DFT results

When the point defect As_Al in purple plague (AuAl2) (substituted fraction x = 1/16) is calculated with r²SCAN, the unit-cell parameter a is 6.027 angstrom, the doped-site bond distance d_avg, averaged over the 4 nearest neighbours is 2.674 angstrom and the volumetric strain based on volume per atom is 0.807 %.

We ran r²SCAN on In substituting for Ge in Hf2PdGe2 [P4/mbm] (1 in 12) and found that its substitution energy is 1.4 eV.

We ran rMS-RPBEl on silver sulphide (Ag2S) [P212121] and found that its computed energy band gap is 0.0 eV. Measurements on Ag2S (P21/c) find a band gap of 1.1 eV (approximate).

When HgGe2S2(11-20) [R-3m] (thickness t = 3.6 Å) is calculated with SCAN+rVV10, the CBM depth below vacuum is 4.8 eV.

We ran GGA-PBEsol on the point defect Pd_Cu (site 1 of 3) in AuCu6Sn5 [P-6m2] (substituted fraction x = 1/18) (remark: doubtful) and found that its substitution energy is -1.0 eV.

When Hg2Mg3Se3Te2 [Cm] is calculated with r²SCAN, the mean atomic volume is 30 Å3/atom.

We ran GGA-PBEsol on the point defect Pb_B in boron nitride (BN) [F-43m] (substituted fraction x = 1/27) (remark: doubtful) and found that its total spin magnetic moment of the cell is 0.440 μ_B and its max. atomic spin moment ms is 0.065 μ_B.

We ran HSEsol on Ag2F5(100) [C2/c] (thickness t = 13.5 Å) and found that its computed energy band gap is 0.0 eV.

When the point defect Y_Te in beta-tellurium trioxide (substituted fraction x = 1/8) is calculated with r²SCAN, the unit-cell parameter a is 4.962 angstrom, the unit-cell edge length c is 13.51 angstrom, the doped-site bond distance d_avg, averaged over the 6 nearest neighbours is 2.196 angstrom and the volumetric strain based on volume per atom is 4.019 %.

We ran r²SCAN on HfTiNi2Si2 [Pmn21] and found that its mean atomic volume is 14 Å3/atom.

We ran LDA on the point defect Re_W (site 5 of 5) in W5MoIr5Cu [Pm] (substituted fraction x = 1/10) and found that its D(E) averaged from about 0.4 eV below to about 0.4 eV above EF is 0.588 states/eV per atom.

We ran vdW-DF-cx on In2TiO3(100) [Pnma] (thickness t = 17.9 Å) and found that its CBM depth below vacuum is 3.1 eV.

When ScZr3Cu4(110) [P4/mmm] (thickness t = 9.1 Å) is calculated with GGA-PBEsol, the specific surface energy is 1.6 J m⁻².

We ran SevenNet-0 (machine-learned potential) on TbNi2P2 [I4/mmm] and found that its mean atomic volume is 14 Å3/atom. In the lab, it shows a volume of 14.01 Å³/atom (diffraction).

We ran GGA-PBEsol on NiSnSb2(11-20) [P3m1] (thickness t = 6.1 Å) and found that its WF is 4.5 eV.

We ran r²SCAN on TiCu5Ag3 [Imm2] and found that its mean atomic volume is 14 Å3/atom.

When the point defect V_As^{0} (site 3 of 3) in In2Al5P4As3 [R3m] (42-site supercell) is calculated with HSE, the computed HOMO-LUMO gap is 0.000 eV and the max. atomic spin moment ms is 0.153 μ_B.

We ran r²SCAN on Li8Pb3(110) [C2/m] (thickness t = 4.0 Å) and found that its specific surface energy is 0.6 J m⁻².

We ran r²SCAN on Sc5Co [C2/m] and found that its mean atomic volume is 22 Å3/atom.

When the point defect Pt_Ir in D019 WIr3 [P63/mmc] (substituted fraction x = 1/18) is calculated with r²SCAN+SOC, the D(E) averaged from about 0.4 eV below to about 0.4 eV above EF is 0.590 states/eV per atom.

When the (11-20) surface of Sc4C2SbTe [P-6m2] (5.2 Å film) is calculated with HSE (remark: doubtful: it includes the strain energy of another functional's geometry), the specific surface energy is 1.3 J m⁻².

When Ti2CrRh [P4/mmm] is calculated with GGA-PBEsol, the computed energy band gap is 0.0 eV.

When the point defect V_As^{0} (next to 4 Al) in InAl3As4 [I212121] (32-site supercell) is calculated with HSE, the computed largest spacing between adjacent energy levels near the Fermi level is 0.708 eV and the computed HOMO-LUMO gap is 0.000 eV.

When Cd4HgS4Te(100) [Imm2] (thickness t = 8.5 Å) is calculated with HSE, the computed Eg (direct) is 1.636 eV.